Computed values

Task: estimate the HSE result for Ca2TeO (space group P4/mmm).
Answer: calculated band-gap energy 2.50 eV

Q: What does r²SCAN give for Zn3ScS4 (space group Cmmm, orthorhombic)?
A: The cell volume per atom is 17.0 Å³ per atom.

Task: estimate the PET-MAD-S 1.6 (machine-learned potential) result for V5Pt3 (space group P-4m2).
Answer: cell volume per atom 14.0 Å³ per atom

Task: estimate the GGA-PBEsol result for wolframite-type InTaO4.
Answer: wavenumber of the lowest-lying optical phonon at the Brillouin zone centre (negative if imaginary) 105.1 1/cm, mean high-frequency relative permittivity 4.954 and directionally averaged long-wavelength refractive index 2.226

Task: estimate the r²SCAN+rVV10 result for IrAg2Cu3 (space group P2/m).
Answer: mean density of states in a window of roughly ±0.2 eV centred on E_F 0.560 states/eV per atom

Task: estimate the CAM-B3LYP+SOC result for Al3GaSb2Bi2 (space group Fmm2, orthorhombic) (under uniaxial strain of -2% in the [010] direction).
Answer: wavenumber of the lowest-lying optical phonon at the Brillouin zone centre (negative if imaginary) 65.18 1/cm

Task: estimate the GGA-PBEsol result for MgZnPb2As4 (space group I-4, tetragonal) (under uniaxial strain of -1.2% in the [100] direction).
Answer: strain energy per atom 0.409 meV/atom and stress along the uniaxial loading direction (positive for tension) -0.394 GPa

Q: What does MS-PBEl give for Cu3Ni (space group Pmm2, orthorhombic)?
A: The cell volume per atom is 11.1 Å³ per atom.

When unstrained Cu2CdGeSe4 (Pmn21) is measured, the highest zone-centre phonon is 277 cm⁻¹ (powder, 295 K, micro-Raman).
Task: estimate the r²SCAN result for stannite Cu2CdGeSe4 (under uniaxial strain of -0.8% in the [100] direction) (remark: without LO-TO splitting).
Answer: highest-frequency Γ mode without LO–TO splitting 264 1/cm

Task: estimate the GGA-PBEsol result for RbLi2Sb (space group Fm-3m, cubic).
Answer: formation energy per atom -0.44 eV/atom

Q: What does PET-OMat-S (machine-learned potential) give for ScAsS (space group P4/nmm, tetragonal)?
A: The modulus of rigidity (Hill average) is 52.32 GPa, the polycrystalline Young's modulus (Hill) is 131.3 GPa, the elastic constant C11 is 170.8 GPa, the elastic constant C12 is 77.13 GPa, the elastic constant C13 is 37.10 GPa and the elastic constant C33 is 165.2 GPa.

Task: estimate the PET-OMat-S (machine-learned potential) result for In2Ga3NAs4 (space group R3m).
Answer: wavenumber of the lowest-lying optical phonon at the Brillouin zone centre (negative if imaginary) 33.92 1/cm

Q: What does r²SCAN+D3(BJ) give for GaAl3P3Sb (space group R3m)?
A: The cell volume per atom is 22.2 Å³ per atom.

In the lab, S (Fddd) shows a volume of 26.15 Å³/atom (293 K, diffraction).
Task: estimate the MACE-MPA-0+D3(BJ) (machine-learned potential) result for S (space group C2221, orthorhombic) (remark: doubtful: it relaxed to a cell whose proportions differ from the given one's by over 8%).
Answer: cell volume per atom 26.3 Å³ per atom

Task: estimate the GGA-PBEsol result for GaTaO4 (space group Cmmm, orthorhombic).
Answer: m_e* 0.60 m_0

Task: estimate the r²SCAN result for YScZn2 (space group Fm-3m, cubic) (remark: without LO-TO splitting).
Answer: highest-frequency Γ mode without LO–TO splitting 192 1/cm